1. CuSCN [Pbca]: r2SCANh calculated E_gap 3.42 eV [observed: CuSCN (phase not stated): band gap = 3.4 eV]
2. Os [P63/mmc]: revTPSS C33 912 GPa, C44 282 GPa, C66 283 GPa [observed: C33 = 819.9 GPa (single crystal, 300 K), C44 = 259.2 GPa (single crystal, 300 K), C66 = 268 GPa (single crystal)]
3. alpha-Gd: rVV10 atomic volume 32.5 Å3/atom [observed: volume = 33.10 Å³/atom (diffraction)]
4. cristobalite-type BPO4 [I-4]: LAK a-axis lattice constant 4.338 Å, c 6.658 Å [observed: a = 4.338, c = 6.651 Å (tetragonal, hydrothermally grown)]